Calculated properties

## Li2Ca2AsSb [P4mm]
PET-OMAD-S (machine-learned potential) results
cell volume per atom: 28.8 Å3/atom

## Ti2GaP3 [P-6m2]
DFT (LDA) results
cell volume per atom: 15.3 Å3/atom

## IrSe$_2$ [#164], +1.2% biaxial strain in the (0001) plane
PBE+D3(BJ) results
cell volume per atom: 19.7 Å3/atom
measured: unstrained IrSe2 (Pnma): volume = 19.35 Å³/atom (diffraction)

## MnCu$_2$SiTe$_4$ [#121], at 4 GPa
MACE-MPA-0 (machine-learned potential) results
cell volume per atom: 25.9 Å3/atom